Simulation summary

LiMgCr6GaC3 (space group #10) by r2SCAN => ΔH_f 0.05 eV/atom
RbPoO3 (space group #221) by r2SCAN => ΔH_f -1.22 eV/atom
InGeSb (space group Pnma) by r2SCAN+rVV10 => ΔH_f -0.05 eV/atom
SrMn(CO3)2 (space group R-3c) by r2SCAN+U => ΔH_f -2.18 eV/atom
YZrO2N (space group #73) by r2SCAN => ΔH_f -3.05 eV/atom
La2CoTiS5 (space group #99) by r2SCAN+rVV10 => ΔH_f -1.70 eV/atom
Ir2OS3 (space group P2/m) by r2SCAN+rVV10 => ΔH_f -0.54 eV/atom
Ca2MgBe6Al3As9 (space group #173) by r2SCAN => ΔH_f -0.57 eV/atom
FeO (space group P42/mmc) by HSE06 => ΔH_f -1.50 eV/atom; vs measured: FeO (Fm-3m): formation enthalpy -65.7 kcal/mol (298 K)
parawollastonite (CaSiO3) (space group P21/c) by r2SCAN0 => ΔH_f -3.33 eV/atom; vs measured: CaSiO3 (P-1): formation enthalpy -1635 kJ/mol, or -3.389 eV/atom (298 K, Kubaschewski's thermochemical tables)
Na2OsF7 (space group #52) by r2SCAN => ΔH_f -2.38 eV/atom
TaFe2Rh (space group #123) by r2SCAN => ΔH_f -0.25 eV/atom
ZrAs2Se5 (space group #11) by r2SCAN+rVV10 => ΔH_f -0.64 eV/atom
Ba3Nb2Mo2O12 (space group #166) by PBEsol => ΔH_f -2.70 eV/atom
Zn3O2 (space group #115) by r2SCAN => ΔH_f -1.25 eV/atom
PdF2-type CoF2 by r2SCAN+U => ΔH_f -2.34 eV/atom; vs measured: CoF2 (P42/mnm): formation enthalpy -692 kJ/mol (single crystal, 298 K)
SiS (space group #53) by r2SCAN+rVV10 => ΔH_f -0.47 eV/atom
Sr6CoRuSi (space group #11) by r2SCAN => ΔH_f -0.15 eV/atom
Fe2Al2Si3 (space group #12) by r2SCAN => ΔH_f -0.15 eV/atom
B3O3N (space group #26) by r2SCAN => ΔH_f -2.09 eV/atom
Zr2NbN3 (space group R3m) by r2SCAN => ΔH_f -1.70 eV/atom
Pb2F3 (space group #194) by r2SCAN+rVV10 => ΔH_f -2.00 eV/atom
CuNiF7 (space group #2) by r2SCAN => ΔH_f -1.56 eV/atom
AgSc2O2(PO4) (space group #14) by r2SCAN+rVV10 => ΔH_f -2.87 eV/atom
BeGa2Te2 (space group P3m1) by r2SCAN+rVV10 => ΔH_f -0.31 eV/atom
Rh2FeAl (space group #123) by r2SCAN => ΔH_f -0.71 eV/atom
YCu3O6 (space group #12) by r2SCAN => ΔH_f -1.35 eV/atom
Cr2SiBi (space group #2) by r2SCAN+rVV10 => ΔH_f -0.07 eV/atom
SbF3 (space group #129), NM calculation by r2SCAN+rVV10 => ΔH_f -2.41 eV/atom; vs measured: SbF3 (orthorhombic, Ama2): formation enthalpy -915.5 kJ/mol (298 K)
LiMnC (space group P4/nmm) by PBEsol => ΔH_f -0.04 eV/atom
Cs2BaBr4 (space group #122) by r2SCAN => ΔH_f -2.23 eV/atom
Ni2SiO5 (space group #2) by r2SCAN+U => ΔH_f -1.77 eV/atom